ordered CuGa<sub>0.5</sub>Al<sub>1.5</sub> (space group Pmmm)
functional: PET-OMat-S (machine-learned potential)
shear modulus (Hill average): 39.17 GPa
Young's modulus (Hill average): 101.3 GPa

Ag2SiF6 (space group Fm-3m)
functional: PBEsol+D3
shear modulus (Hill average): 18.04 GPa
Young's modulus (Hill average): 48.98 GPa
elastic constant C11: 74.45 GPa
elastic constant C12: 48.90 GPa
elastic constant C44: 22.72 GPa

Fe<sub>5</sub>Pt<sub>3</sub>Ni<sub>4</sub> (space group Pm)
functional: MACE-MPA-0 (machine-learned potential)
shear modulus (Hill average): 80.40 GPa
Young's modulus (Hill average): 211.4 GPa
Poisson's ratio (Hill average): 0.315
longitudinal speed of sound in a polycrystal: 5.000 km/s
transverse speed of sound in a polycrystal: 2.599 km/s
elastic Debye temperature: 370.4 K

NbFeSb (space group F-43m)
functional: r2SCAN+rVV10
shear modulus (Hill average): 90.64 GPa
Young's modulus (Hill average): 233.1 GPa
elastic constant C11: 347.2 GPa
elastic constant C12: 98.67 GPa
elastic constant C44: 73.23 GPa

KScSn2O6 (space group Amm2)
functional: SevenNet-l3i5 (machine-learned potential)
shear modulus (Hill average): 48.58 GPa
Young's modulus (Hill average): 128.3 GPa
Poisson's ratio (Hill average): 0.321
longitudinal speed of sound in a polycrystal: 6.038 km/s
transverse speed of sound in a polycrystal: 3.103 km/s
elastic Debye temperature: 432.0 K

InSb (indium antimonide)
functional: PBEsol+D3(BJ)
shear modulus (Hill average): 21.41 GPa
Young's modulus (Hill average): 55.68 GPa
elastic constant C11: 65.55 GPa
elastic constant C12: 36.89 GPa
elastic constant C44: 28.03 GPa
Poisson's ratio (Hill average): 0.300
experimental value: shear modulus 23 GPa (isotropic average), Young's modulus 61.9 GPa (zincblende, isotropic polycrystal average), C11 66.7 GPa (300 K), C12 35.31 GPa, C44 30.2 GPa (cubic, single crystal, 298 K), Poisson's ratio 0.298 (isotropic average of measured elastic constants)

NbAs (niobium arsenide) (space group I4<sub>1</sub>md)
functional: PET-OMAD-S (machine-learned potential)
shear modulus (Hill average): 75.11 GPa
Young's modulus (Hill average): 194.0 GPa
elastic constant C11: 242.4 GPa
elastic constant C12: 147.4 GPa
elastic constant C13: 109.9 GPa
elastic constant C33: 195.8 GPa

ordered InTe<sub>0.5</sub>Se<sub>0.5</sub> (space group R3m)
functional: PBE+D3(BJ)
shear modulus (Hill average): 13.28 GPa
Young's modulus (Hill average): 33.89 GPa
elastic constant C11: 54.58 GPa
elastic constant C12: 16.54 GPa
elastic constant C13: 14.65 GPa
elastic constant C33: 32.94 GPa

cubic hafnium oxide (space group Fm-3m)
functional: MACE-MPA-0+D3(BJ) (machine-learned potential)
shear modulus (Hill average): 117.4 GPa
Young's modulus (Hill average): 306.1 GPa
elastic constant C11: 600.2 GPa
elastic constant C12: 88.79 GPa
elastic constant C44: 65.52 GPa
Poisson's ratio (Hill average): 0.303
experimental value: HfO2 (P21/c): shear modulus 109.2 GPa (powder, sonic resonance at room temperature), Young's modulus 283.6 GPa (powder, sonic resonance at room temperature); HfO2 (phase not stated): Poisson's ratio 0.2

Si<sub>3</sub>P<sub>4</sub> (space group P6<sub>3</sub>/m)
functional: DFT (PBE)
remark: doubtful
shear modulus (Hill average): 28.87 GPa
Young's modulus (Hill average): 76.87 GPa
elastic constant C11: 110.8 GPa
elastic constant C12: 64.53 GPa
elastic constant C13: 47.75 GPa
elastic constant C33: 142.5 GPa

TiZrCrN3 (space group P3m1)
functional: MACE-MPA-0 (machine-learned potential)
shear modulus (Hill average): 115.7 GPa
Young's modulus (Hill average): 299.5 GPa
elastic constant C11: 389.9 GPa
elastic constant C12: 161.3 GPa
elastic constant C13: 173.0 GPa
elastic constant C33: 383.9 GPa

MgGeNP (space group P3m1)
functional: MACE-MPA-0 (machine-learned potential)
shear modulus (Hill average): 42.49 GPa
Young's modulus (Hill average): 111.8 GPa
elastic constant C11: 170.7 GPa
elastic constant C12: 73.46 GPa
elastic constant C13: 58.27 GPa
elastic constant C33: 190.7 GPa

MgCd<sub>2</sub>S<sub>3</sub> (space group P6<sub>3</sub>mc)
functional: DFT (PBE)
shear modulus (Hill average): 17.73 GPa
Young's modulus (Hill average): 47.96 GPa
elastic constant C11: 79.47 GPa
elastic constant C12: 44.97 GPa
elastic constant C13: 38.20 GPa

TaNbVN<sub>3</sub> (space group P3m1)
functional: PET-OMAD-S (machine-learned potential)
shear modulus (Hill average): 208.5 GPa
Young's modulus (Hill average): 510.9 GPa
elastic constant C11: 561.2 GPa
elastic constant C12: 168.3 GPa
elastic constant C13: 152.8 GPa
elastic constant C33: 734.8 GPa

ordered ZnS<sub>0.5</sub>Se<sub>0.5</sub> (space group P-4m2)
functional: DFT (PBEsol)
shear modulus (Hill average): 26.54 GPa
Young's modulus (Hill average): 71.64 GPa
elastic constant C11: 120.0 GPa
elastic constant C12: 46.29 GPa
elastic constant C13: 69.56 GPa

GaP (space group F-43m), on the lattice of GaAs
functional: MACE-MPA-0 (machine-learned potential)
shear modulus (Hill average): 36.22 GPa
Young's modulus (Hill average): 84.55 GPa
elastic constant C11: 83.72 GPa
elastic constant C12: 21.65 GPa
elastic constant C44: 40.16 GPa
Poisson's ratio (Hill average): 0.167
experimental value: unstrained GaP (F-43m): shear modulus 56.5 GPa, Young's modulus 139 GPa (polycrystal, 298 K), C11 141.2 GPa (single crystal, 300 K), C12 62.53 GPa (single crystal, 300 K), C44 70.47 GPa (single crystal, 300 K), Poisson's ratio 0.31 (single crystal)